DFT results

With MACE-MPA-0 (machine-learned potential), we obtain for Ga3AlAs4 (Cm) (-1% biaxial strain in the (001) plane) (remark: without LO-TO splitting) a highest optical phonon frequency at Γ of 337 cm^-1.
Calculations on HfZrGe$_{2}$O$_{8}$ (Cm) with r²SCAN (remark: without LO-TO splitting) yield a highest optical phonon frequency at Γ of 893 cm^-1.
Calculations on rock-salt AgI with PBE+D4 (remark: without LO-TO splitting) yield a highest optical phonon frequency at Γ of 74 cm^-1. In the lab, AgI (P63mc) shows a highest zone-centre phonon of 112 cm⁻¹ (nanostructure, Raman scattering).
Calculations on Cs$_{2}$LiGaCl$_{6}$ (Fm$\bar{3}$m) with GGA-PBEsol (remark: without LO-TO splitting) yield a highest optical phonon frequency at Γ of 286 cm^-1.
With rev-vdW-DF2, we obtain for CdCl$_{2}$ (R$\bar{3}$m) (+1.5% (0001) biaxial strain, out-of-plane dimension fixed) (remark: without LO-TO splitting) a highest optical phonon frequency at Γ of 217 cm^-1.
With LDA, we obtain for Zn$_{2}$SeTe (P3m1) ((11$\bar{2}$0)-plane biaxial strain: +1.5%) (remark: without LO-TO splitting) a highest optical phonon frequency at Γ of 213 cm^-1.
With PET-OMAD-S (machine-learned potential), we obtain for Al2Ru (P-3m1) (on the lattice of Al2Cu) (remark: without LO-TO splitting) a highest optical phonon frequency at Γ of 355 cm^-1.
Calculations on Pb$_{2}$SSe (P4/mmm) (uniaxial strain ∥ [001]: +2%) with MACE-MPA-0 (machine-learned potential) (remark: without LO-TO splitting) yield a highest optical phonon frequency at Γ of 80 cm^-1.
Calculations on hcp Li (P6$_{3}$/mmc) with optB88-vdW (remark: without LO-TO splitting) yield a highest optical phonon frequency at Γ of 318 cm^-1.
Calculations on VTaSi$_{2}$ (Cmmm) with PET-MAD-S 1.6 (machine-learned potential) (remark: without LO-TO splitting) yield a highest optical phonon frequency at Γ of 399 cm^-1.
Calculations on TiTaWCo9 (P4mm) with EAM (force field) (remark: without LO-TO splitting) yield a highest optical phonon frequency at Γ of 322 cm^-1.
Calculations on BaCaSn$_{2}$O$_{6}$ (Imm2) with rigid-ion Morse (force field) (remark: without LO-TO splitting) yield a highest optical phonon frequency at Γ of 843 cm^-1.
With GGA-PBE, we obtain for GeSi$_{5}$N$_{8}$ (Pm) (uniaxial strain ∥ [010]: -1.5%) (remark: without LO-TO splitting) a highest optical phonon frequency at Γ of 1028 cm^-1.
Calculations on B2 ZnRh with GGA-PBEsol (remark: without LO-TO splitting) yield a highest optical phonon frequency at Γ of 232 cm^-1.
Calculations on IrSe$_{2}$ (P$\bar{3}$m1) ((0001)-plane biaxial strain: -1.2%) with PBE+D3(BJ) (remark: without LO-TO splitting) yield a highest optical phonon frequency at Γ of 223 cm^-1.
Calculations on a free-standing 2D crystal of GeS (+1.5% equibiaxial in-plane strain) with SevenNet-0 (machine-learned potential) (remark: without LO-TO splitting) yield a highest optical phonon frequency at Γ of 231 cm^-1.